| compound | space group | system | method | result | expt. |
|---|---|---|---|---|---|
| Fe2CoGe | F-43m | - | r2SCAN meta-GGA | magnetic moment 1.47 μ_B/atom | saturation moment per atom 1.35 μB (polycrystal, 5 K, SQUID magnetometry at 5 T) |
| HfTi₂N | No. 12 | - | r2SCAN meta-GGA | shear modulus μ 93 GPa; Young modulus 233 GPa | - |
| In₄As₃S | No. 121 | (103) surface plane | r2SCAN+rVV10 | E_vac − EF 4.10 eV | - |
| Ca₂AlTiO₅ | No. 46 | - | r2SCAN meta-GGA | ΔHf -3.26 eV atom⁻¹ | - |
| Ni₂CrSe₄ | No. 12 | - | r2SCAN meta-GGA | ΔHf -0.48 eV atom⁻¹ | - |
| MgB₇ (magnesium heptaboride) | No. 74 | - | r2SCAN meta-GGA | B0 190 GPa | - |
| LuTa₃O₉ | No. 11 | - | r2SCAN, harmonic | r2SCAN frequency of the lowest optical mode at Γ (negative values denote imaginary frequencies) -27 1/cm; highest Γ-point phonon frequency without LO-TO splitting (r2SCAN) 960 1/cm; DFT (r2SCAN) frequency of the lowest-lying period-doubling lattice mode (imaginary taken as negative) -28 1/cm; r2SCAN most negative phonon frequency (0 if no imaginary modes) -28 1/cm; highest phonon frequency calculated with r2SCAN 965 1/cm | - |
| LiInGe2O6 | Pbca | - | HSE06 hybrid DFT | theoretical bandgap 4.55 eV | - |
| V₃Re | No. 225 | - | G0W0 from r2SCAN | excited-electron lifetime at 2 eV from one-shot GW 10.1 fs; G0W0 electron inelastic scattering length at 2 eV 4.5 nm; G0W0 electron inelastic scattering length at 5 eV 1.1 nm; τh at 2 eV (G₀W₀) 5.3 fs; inelastic mean free path (IMFP) of 2 eV holes from G₀W₀ 1.4 nm | - |
| LaZr₄S₈ | No. 166 | - | r2SCAN meta-GGA | magnetic moment 0.00 μ_B/atom | - |
| YPt₂In | No. 194 | - | r2SCAN meta-GGA | magnetic moment 0.00 μ_B/atom | - |
| CaZn₄Se₅ | No. 156 | (112̄0) surface plane | r2SCAN meta-GGA | surface formation energy 0.29 J/m² | - |